{"compound": "CsLiNi6Sb2O12", "space_group": "C2/m", "method": "r2SCAN+U", "V/N [Å³ per atom]": 13}
{"compound": "CuGa₂Rh", "space_group": "P2₁, monoclinic", "method": "r2SCAN+rVV10", "V/N [Å³ per atom]": 14}
{"compound": "ZrTe (zirconium monotelluride)", "space_group": "I4₁md, tetragonal", "method": "r2SCAN+rVV10", "V/N [Å³ per atom]": 24, "measured": "ZrTe (P-6m2): volume 23.63 Å³/atom (diffraction)"}
{"compound": "O₄₈Sn₁₅TeZn₁₆", "space_group": "R3, rhombohedral", "method": "r2SCANh", "V/N [Å³ per atom]": 11}
{"compound": "CsN₃₅Si₁₄Ta₁₄", "space_group": "P-6, hexagonal", "method": "r²SCAN", "V/N [Å³ per atom]": 13}
{"compound": "F₂O₄SbTa", "space_group": "P3₂, trigonal", "method": "r²SCAN", "V/N [Å³ per atom]": 14}
{"compound": "Be₈Te₁₂TlZn₃", "space_group": "P1, triclinic", "method": "r2SCANh", "V/N [Å³ per atom]": 25}
{"compound": "Ba3Ge4", "space_group": "Immm", "method": "r2SCAN+rVV10", "V/N [Å³ per atom]": 30, "measured": "Ba3Ge4 (Cmmm): volume 31.12 Å³/atom (diffraction)"}
{"compound": "Sn12Ge11TeO48", "space_group": "P-1", "method": "B3LYP", "V/N [Å³ per atom]": 11}
{"compound": "Ca₂N₈Si₅", "space_group": "Pmn2₁, orthorhombic", "method": "HSE06", "V/N [Å³ per atom]": 12}
{"compound": "CaHgO₂₄S₆Sn₂", "space_group": "R3, rhombohedral", "method": "r2SCANh", "V/N [Å³ per atom]": 15}
{"compound": "C₂F₂O₅", "space_group": "P4₁2₁2, tetragonal", "method": "r2SCAN+rVV10", "V/N [Å³ per atom]": 12}